Within r2SCAN, from the optical spectrum, K6ThB48 (space group Pm-3m) is found to have an ωp,intra of 3.82 eV. the (10-17) SbTe4 surface (space group R-3m) was studied in r2SCAN+rVV10, where its surface energy γ equals 0.32 J/m2. Within DFT (r2SCAN), SrLaVMoO6 (space group P21) is found to have a largest local moment of 1.28 Bohr magnetons, a magnetization of 0.00 T and an E(lowest non-FM order) − E(FM) of -115 meV per magnetic atom. Measurements on Sr2SiO4 (orthorhombic, Pnma) find a density of 4.5 g/cm³ (298 K). Within DFT (r2SCAN), Sr2SiO4 (distrontium silicate) (space group P21/c) is found to have a volumetric mass density of 4.54 g/cc, an energy relative to the most stable decomposition products of -57 meV/atom and a cohesive energy of 6.08 eV/atom. Rb2Tl2PdSn2Te9 (space group Fmmm) was studied in hybrid DFT (HSE06), where its calculated smallest direct band-gap energy Eg,dir equals 0.95 eV and its calculated band gap in the presence of spin-orbit coupling equals 0.46 eV. When CaTa2O6 (phase not stated) is measured, the band gap is 4.0 eV. CaTa2O6 (space group P-31m) was studied in hybrid DFT (HSE06), where its calculated band gap equals 5.85 eV. CsTaMoReTe3 (space group P21/m) was studied in phonons alone in r2SCAN, at 300 K, where its electron MFP at 300 K from r²SCAN equals 3.8 nm. Within DFT (r2SCAN), Ca2YP2 (space group P-3m1) is found to have an energy width ΔE of the transparent range above the lowest plasmon resonance of 0.58 eV, a spectral width of the hyperbolic region of 0.35 eV, a C* (CIE L*C*h) of 9, a L* of 67, a CIELAB a* of -5 and a CIELAB b* of 7. HfSn2O6 (space group Pnnm) (temperature: 300, grain: 20, mass of: Sn, mass: 178.5) was studied in Boltzmann equation in PET-MAD, on a structure that the potential relaxed and DFT didn't, with Sn's mass set to 178.5, where its direction-averaged lattice thermal conductivity κ_lat at 300 K from the phonon BTE with a machine learning potential and one element's atomic mass altered equals 29.62 W/m·K, its largest principal value of the MLIP-BTE lattice thermal conductivity tensor at 300 K after mass substitution on one element equals 40.37 W/m·K, its lowest directional κL at 300 K from the phonon Boltzmann transport equation using a machine-learning interatomic potential, with one element's mass modified equals 21.76 W/m·K, its lattice thermal conductivity anisotropy ratio κ_max/κ_min at 300 K (BTE, machine-learned potential, one element's mass changed) equals 1.86, its directionally averaged lattice thermal conductivity of the isotopically pure crystal at 300 K from the Boltzmann transport equation using a machine-learned interatomic potential, with a modified mass for one element equals 30.88 W/m·K and its MLIP-BTE average phonon linewidth normalized by frequency at 300 K with mass substitution on one element equals 0.94 %. Sc2InC MAX phase was studied in DFT (r2SCAN), where its calculated band gap equals 0.00 eV. Within HSE06, on the structure from r2SCAN, In2AlF9 (space group P321) is found to have an optical dielectric constant ε∞ calculated with HSE06 of 1.93. Within DFT (r2SCAN), Ca2Zn17 (space group R-3m) is found to have a median-to-maximum ratio of the plasma frequencies along the three principal axes of 1, a flat-surface solar absorptance of 27 %, a daylight transmittance at a film thickness of 10 nm of 13 %, a plasmonic FOM (−Re ε/Im ε) at 633 nm of 0.27, a reflectance (633 nm) of 65 % and a difference in %R between polarizations (λ = 633 nm) of 1 points. Y3InRh4O12 (space group Pm) was studied in DFT (r2SCAN), where its magnetic moment equals 0.00 Bohr magnetons per atom. RuCu7H6 (space group Fm-3m) was studied in DFT (r2SCAN), where its bulk modulus B0 equals 160 GPa. In experiments on BaAg (Pnma), the volume is 35.86 Å³/atom (diffraction). Within r2SCAN+rVV10, BaAg (space group P63/mmc) is found to have a volume of 40.9 A^3/atom. the (331) Ti2RuRh surface (space group Fm-3m) was studied in DFT (PBEsol), where its workfunction equals 4.16 eV. B5PS (space group P63mc) was studied in DFT (r2SCAN), where its bulk modulus B0 equals 152 GPa. Within an NMR calculation (GIPAW in r2SCAN-L), Cu4Si5S8 (space group I-4m2) (element: Si) is found to have a maximum span Ω of the ²⁹Si magnetic shielding tensor of 107 ppm. YZr2N3 (space group I4/mmm) was studied in PBEsol with the coupling to phonons, where its electronic heat capacity coefficient γel equals 5.76 mJ/(mol K²). Within HSE06+D3, AuAlSiTe4 (space group I-4) is found to have a volume of 28.3 A^3/atom. Within Boltzmann equation in PET-MAD, on a structure that the potential relaxed and DFT didn't, ordered Hg0.5Zn0.5Te (space group I-42d) (temperature: 300) is found to have a mean lattice thermal conductivity κL at 300 K (BTE, machine learning potential) of 1.62 W/m·K, a lattice thermal conductivity (LTC) along the highest-LTC direction, MLFF-based BTE, 300 K of 1.62 W/m·K, a lowest principal lattice thermal conductivity (LTC) at 300 K from a phonon BTE calculation with a machine learning potential (MLP) of 1.61 W/m·K, an anisotropy factor κ_lat(max)/κ_lat(min) at T = 300 K from the BTE with MLIP force constants of 1.01, an average isotopically pure lattice thermal conductivity at 300 K (BTE, machine-learning potential) of 1.63 W/m·K and a mean relative phonon linewidth at 300 K (BTE, machine-learning potential) of 2.78 %. Ta6B5S6 (space group P31m) was studied in DFT (r2SCAN), where its enthalpy of formation equals -0.98 eV/atom. Within hybrid DFT (HSE06), ordered Hf0.5Zr0.5O2 (space group I-4m2) (temperature: 300, grain: 20) is found to have a c-axis lattice thermal conductivity at 300 K from the Boltzmann transport equation with HSE06 of 8.22 W/m·K. Sc15CO6N8 (space group Immm) was studied in DFT (r2SCAN), where its volume equals 11.3 A^3/atom. Within DFT (r2SCAN), MnCo2Ga3 (space group P4/mmm) is found to have a volumetric mass density of 8.52 g/cc, an energy relative to the most stable decomposition products of 51 meV/atom, a cohesive energy of 3.71 eV/atom and a density of states at the Fermi level of 0.44 per eV per atom. ordered Ir2Te0.5Se2.5 (space group P21212) was studied in r2SCAN+rVV10, where its volume equals 18.9 A^3/atom. Within Boltzmann equation in PET-MAD, on a structure that the potential relaxed and DFT didn't, PbSnSe4 (space group P4122) (temperature: 300) is found to have a mean lattice thermal conductivity κL at 300 K (BTE, machine learning potential) of 1.60 W/m·K, a lattice thermal conductivity (LTC) along the highest-LTC direction, MLFF-based BTE, 300 K of 1.74 W/m·K, a lowest principal lattice thermal conductivity (LTC) at 300 K from a phonon BTE calculation with a machine learning potential (MLP) of 1.53 W/m·K, an anisotropy factor κ_lat(max)/κ_lat(min) at T = 300 K from the BTE with MLIP force constants of 1.14, an average isotopically pure lattice thermal conductivity at 300 K (BTE, machine-learning potential) of 1.61 W/m·K and a mean relative phonon linewidth at 300 K (BTE, machine-learning potential) of 2.50 %. Within DFT (r2SCAN), LiMgTi2VC2O3 (space group R3m) is found to have a magnetic moment of 0.00 Bohr magnetons per atom. Within r2SCANh, CaMgTaN3 (space group Cc) is found to have an enthalpy of formation of -1.37 eV/atom. Within hybrid DFT (HSE06), Sr6PbFe4O10Br4Cl2 (space group P-4m2) (carriers: holes) (remark: or more, without spin-orbit coupling) is found to have a maximum effective mass of holes over all directions with the HSE06 hybrid functional of 50 m₀. the (01-12) LaCuZnAs2 surface (space group P3m1) was studied in DFT (r2SCAN), where its surface energy γ equals 0.61 J/m2. Within r2SCAN+rVV10, the (201) In4Se3S2 surface (space group C2/m) is found to have a workfunction of 4.78 eV.